Computed values

Within r2SCAN+U, NaMoO$_{3}$ [P2$_{1}$/c] is found to have a bulk modulus B$_{0}$ of 133 GPa. Ni$_{3}$In [Pm$\bar{3}$m] was studied in GGA-PBEsol, where its average surface energy of the equilibrium crystal shape equals 1.671 J/m², its percentage area of the main crystallographic form in the equilibrium habit equals 66 %, its flatness of the minimum-surface-energy crystal shape equals 1, its Wulff shape elongation equals 1, its particle sphericity from the Wulff construction equals 0.93 and its energy of formation of a 5 nm nanocrystal equals 0.102 eV atom⁻¹. Pb$_{24}$MgSn$_{8}$Te$_{32}$ [Cm] (nonmagnetic calculation) was studied in r2SCAN+rVV10, where its calculated band-gap energy equals 0.2 eV. La$_{2}$EuO$_{3}$ [P$\bar{3}$m1] was studied in r2SCAN+rVV10, where its shear elastic modulus equals 68 GPa and its Young's modulus equals 174 GPa. MgGa$_{2}$Te$_{2}$S$_{2}$ [R$\bar{3}$m] was studied in HSE06+D3, where its calculated band-gap energy equals 2.1 eV. Ta$_{2}$OsB$_{2}$(101) [P4/mnc] was studied in the study of adsorption in BEEF-vdW (on RPBE's structures), where its σ$_{BEEF}$-vdW(ΔE$_{ads}$(H)) equals 0.08 eV. MgMo$_{3}$S$_{4}$ [P$\bar{1}$] was studied in a fit to the RPA's screening (on r2SCAN's bands), where its screening wave vector equals 1.37 Å⁻¹. Within r2SCAN+U, LiNiTe2O8 [P-1] is found to have a volume per atom of 11 Å3/atom. TaGeAs(001) [P4/nmm] was studied in r2SCAN+rVV10, where its surface energy per unit area equals 1.3 J/m². Ta$_{5}$Pt [C2/m] was studied in r²SCAN, where its calculated band-gap energy equals 0.0 eV. Within r²SCAN, BaCu4P2 [R-3m] is found to have a volume per atom of 17 Å3/atom. HgF2 [Fm-3m] was studied in r²SCAN, where its bulk modulus B$_{0}$ equals 105 GPa. When it is measured, the bulk modulus is 94.4 GPa (powder, high-pressure X-ray diffraction). ScAg$_{4}$(310) [I4/m] was studied in r²SCAN, where its surface energy per unit area equals 1.3 J/m². Within r²SCAN, Mg$_{7}$Au$_{2}$In [I4/mmm] is found to have a density ρ of 5.19 g/cm³, an energy relative to competing phases of 26 meV per atom, an E$_{coh}$ of 2.47 eV atom⁻¹ and a density of states at the Fermi level of 0.33 per eV per atom. CaCu2Si [P21/c] was studied in r²SCAN, where its volume per atom equals 17 Å3/atom. PtSc$_{7}$B$_{24}$O$_{48}$ [P1] was studied in r²SCAN, where its density ρ equals 2.83 g/cm³, its energy relative to competing phases equals 60 meV per atom and its E$_{coh}$ equals 6.73 eV atom⁻¹. Fe$_{21}$Al$_{2}$B$_{6}$(111) [Fm$\bar{3}$m] was studied in RPBE, where its adsorption energy of intact N$_{2}$ (RPBE) equals -0.26 eV. Within r²SCAN, the (12-31) surface of Sc2Co12P7 [P-6] (remark: on the CoP2 side of (12−31), next to Co and Sc) is found to have a r2SCAN dissociative adsorption energy of NH$_{3}$ (adjacent fragments) of -1.49 eV. ordered Mg$_{0.5}$Hg$_{0.5}$S [P$\bar{4}$m2] was studied in HSE, where its calculated minimum vertical gap between the valence and conduction bands equals 2.12 eV. Hf$_{2}$MnSi$_{2}$(001) [C2/m] was studied in r²SCAN, where its E$_{vac}$ − E$_{F}$ equals 3.9 eV. SrPd$_{2}$Si$_{2}$(103) [I4/mmm] was studied in RPBE, where its RPBE E$_{ad}$(CO) equals -0.52 eV. Within revTPSS, HfAl$_{4}$C$_{4}$ [P$\bar{3}$m1] is found to have a volume per atom of 12 Å3/atom. In$_{5}$Bi$_{2}$Te(001) [I4/mcm] was studied in r2SCAN+rVV10, where its surface energy per unit area equals 0.5 J/m². Within r²SCAN, BaNiSi$_{2}$ [Pmmn] is found to have a density ρ of 5.06 g/cm³, an energy relative to competing phases of -28 meV per atom, an E$_{coh}$ of 4.58 eV atom⁻¹ and a density of states at the Fermi level of 0.40 per eV per atom.